Computed values

We ran HSE06 on MgAlGaSnAs4 (space group I-4, No. 82) (pressure: 4 GPa) and found that its calculated band gap Eg is 1.87 eV.
When ordered Cd0.25Zn0.75S0.5Te0.5 (space group R3m, No. 160) is calculated with B1WC, the calculated band gap Eg is 0.65 eV.
We ran HSE06 on alpha-Sn (space group Fd-3m) (at 1 GPa) and found that its calculated band gap Eg is 0.00 eV. In experiments on Sn (Fd-3m) at ambient pressure, the band gap is 0 eV (at an unstated temperature).
When TaP (space group I41md) (-1.6% biaxial strain in the (001) plane) is calculated with LDA, the calculated band gap Eg is 0.00 eV. Experiment gives unstrained TaP (I41md) a band gap of 0 eV (metallic, no gap).
When stannite Cu2HgSnSe4 (space group I-42m) is calculated with HISS, the calculated band gap Eg is 0.66 eV. Experiment gives it a band gap of 0.17 eV (tetragonal).
We ran mBJ on Y2O3 (yttrium oxide) (space group R-3c, No. 167) and found that its calculated band gap Eg is 6.12 eV. Experiment gives Y2O3 (cubic, Ia-3) a band gap of 5.6 eV.
When AgCu2PS4 (space group Pmn2_1, No. 31) (uniaxial strain ∥ [010]: +1.6%) is calculated with PBEsol, the calculated band gap Eg is 1.08 eV.
We ran HSE06 on VTiB2 (space group Amm2, No. 38) (pressure: 10 GPa) and found that its calculated band gap Eg is 0.00 eV.
We ran HSE06 on Sn2PbSi (space group C2/m) and found that its calculated band gap Eg is 0.00 eV.
When Cs2NaInH6 (space group Fm-3m, No. 225) (pressure: 3 GPa) is calculated with GW (G0W0 from HSE06), the calculated band gap Eg is 3.58 eV.
When LiKMoO4 (space group I-4, No. 82) is calculated with HSE06, the calculated band gap Eg is 6.13 eV.
We ran DD-r²SCANH on Sc4YAl3N8 (space group R3m, No. 160) and found that its calculated band gap Eg is 1.38 eV.
When ScSnIO6 (space group P312) (+2.4% biaxial strain in the (0001) plane) is calculated with BLYP, the calculated band gap Eg is 1.18 eV.
When La2Pd3NiAl2 (space group P3m1, No. 156) is calculated with PBEsol, the calculated band gap Eg is 0.00 eV.
When Rb2SeI6 (space group Fm-3m, No. 225) is calculated with HSE06, the calculated band gap Eg is 1.60 eV.
When ordered K0.5Na0.5TlCl2 (space group P2/m, No. 10) (in the unit cell of KNaTl2Br4) is calculated with HISS+SOC, the calculated band gap Eg is 4.57 eV.